DFT (LDA) gives ordered LiNbSe₁.₅Te₀.₅ in P3m1, trigonal (remark: without LO-TO splitting) a highest zone-center phonon of 393 cm⁻¹. DFT-HSE06 gives Al₂AsB₂PSb₂ in C2, monoclinic a theoretical band gap of 0.94 eV. When Cu (Fm-3m) is measured, the volume is 11.81 Å³/atom (diffraction). GFN1-xTB (tight binding) predicts that Cu in Fm-3m has a volume of 14.0 Å³ per atom. MACE-MPA-0 (machine-learned potential) gives Ni₅Sc in Cmmm, orthorhombic a shear modulus (Hill average) of 71.48 GPa, a Young's modulus (Hill average) of 185.3 GPa, a Poisson's ratio (Hill average) of 0.296, a longitudinal speed of sound in a polycrystal of 5.668 km/s, a transverse speed of sound in a polycrystal of 3.049 km/s and an elastic Debye temperature of 440.5 K. DFT-HSE06 predicts that Al₃Cu₂NiTiY₂ in Amm2, orthorhombic has a theoretical band gap of 0.00 eV. DFT-HSE06 predicts that AlO₆Pb₂Ta in R-3, rhombohedral has a volume of 12.0 Å³ per atom. DFT-PBEsol predicts that PtSn2 in I4/mcm has a resistivity times mean free path, ρλ (along c) of 17.04 10⁻¹⁶ Ω m². DFT-r2SCAN predicts that AlIn₂PSb₂ in P3m1, trigonal has a formation energy of -0.29 eV per atom. DD-RSH-CAM gives AlAsCa₃O₃ in P6₃/mmc, hexagonal a theoretical smallest direct gap of 1.990 eV. DFT-r2SCAN predicts that LaLuCu2O2Se2 in P4mm has an electron effective mass of 0.26 electron masses. Experimentally, CaCl2 (Pnnm) has a band gap of 10.5 eV (single crystal, XPS and quantum yield). r²SCAN+D3(BJ)-ATM predicts that cotunnite-type CaCl2 in Pnma has a theoretical band gap of 5.69 eV. DFT-PBEsol gives AlNi₃Zn₂ in Cmmm, orthorhombic (remark: without LO-TO splitting) a highest zone-center phonon of 331 cm⁻¹. GAM gives ordered In₀.₆Al₀.₄P₀.₄Sb₀.₆ in R3m, rhombohedral (+3% (0001) biaxial strain, out-of-plane dimension fixed) (remark: without LO-TO splitting) a highest zone-center phonon of 397 cm⁻¹. r²SCAN+SOC gives AgPd₄Sr in F-43m, cubic a volume of 18.4 Å³ per atom. DFT-r2SCAN gives ordered CuIn₀.₅Ga₀.₅Se₂ in I-42m, tetragonal (remark: doubtful: the gap is so narrow that the bands may be crossed or inverted) a theoretical band gap of 0.12 eV. HSE06+D3 predicts that F₆NO₂P in Cmmm, orthorhombic (pressure: 1 GPa) (remark: without LO-TO splitting) has a highest zone-center phonon of 2609 cm⁻¹.